MnPt (P4/mmm)
functional: r2SCAN
m_spin(Mn): 4.04 μ_B
observed: ordered moment = 4.3 μB (tetragonal, for Mn, 290 K)

FePS₃ (iron thiophosphate) (#12)
functional: r2SCANh
m_spin(Fe): 3.54 μ_B
observed: ordered moment = 4.52 μB (monoclinic layered, single crystal, for Fe, 2 K, single-crystal neutron diffraction)

GdFeO3 (Pnma)
functional: BEEF-vdW
m_spin(Gd): 6.82 μ_B
m_spin(Fe): 3.64 μ_B

rhombohedral antimony tritelluride
functional: PBEsol
cell volume per atom: 31.5 Å3/atom
observed: volume = 31.97 Å³/atom (302 K, diffraction)

BiTeI (P3m1)
functional: r2SCAN+rVV10
remark: without LO-TO splitting
ω_max(Γ): 153 1/cm
observed: highest zone-centre phonon = 150 cm⁻¹ (trigonal layered ambient-pressure phase, single crystal, polarised Raman spectroscopy)

Rb₄Ge(P₂Se₆)₂ (#29)
functional: LAK
cell volume per atom: 31.8 Å3/atom
observed: volume = 30.18 Å³/atom (293 K, diffraction)

cubic Laves phase NbCr₂
functional: SCAN
m_spin(Nb): 0.00 μ_B
m_spin(Cr): 0.00 μ_B

FeB-type hafnium monosilicide
functional: vdW-DF-cx
lattice constant a: 6.849 Å
unit cell dimension b: 3.766 Å
lattice constant c: 5.217 Å
observed: a = 6.889, b = 3.772, c = 5.223 Å (diffraction, on the paper's own axes)

Eu₂W₃O₁₂ (europium(III) tungstate) (#15)
functional: PBE+D3
remark: D3 may have made this false
net magnetization: 0.71 μ_B/atom

LaNiC₂ (lanthanum nickel dicarbide) (#38)
functional: B3LYP
Debye temperature (Θ_D): 471 K
observed: Debye temperature = 445 K (orthorhombic Amm2, calorimetric, low-temperature specific heat)

chalcopyrite TlCuSe₂
functional: vdW-DF-cx
cell volume per atom: 25.6 Å3/atom
observed: volume = 24.81 Å³/atom (diffraction)

Sr₂InNbO₆ (#14)
functional: B3LYP
optical dielectric constant: 4.13

cotunnite-type strontium dihydride (#62)
functional: PBE
cell volume per atom: 14.9 Å3/atom
observed: volume = 14.93 Å³/atom (293 K, diffraction)

3R-silver indium oxide
functional: revPBE+D3
lattice constant a: 3.293 Å
lattice constant c: 19.106 Å
observed: a = 3.277, c = 18.878 Å (diffraction)

zero-dimensional perovskite Cs4PbBr6 (R-3c)
functional: PBE
lattice constant a: 14.068 Å
lattice constant c: 17.565 Å
observed: a = 13.695, c = 17.303 Å (single crystal, single-crystal X-ray diffraction)

orthorhombic diarsenic pentoxide
functional: PBEsol
cell volume per atom: 12.3 Å3/atom
observed: volume = 12.07 Å³/atom (diffraction)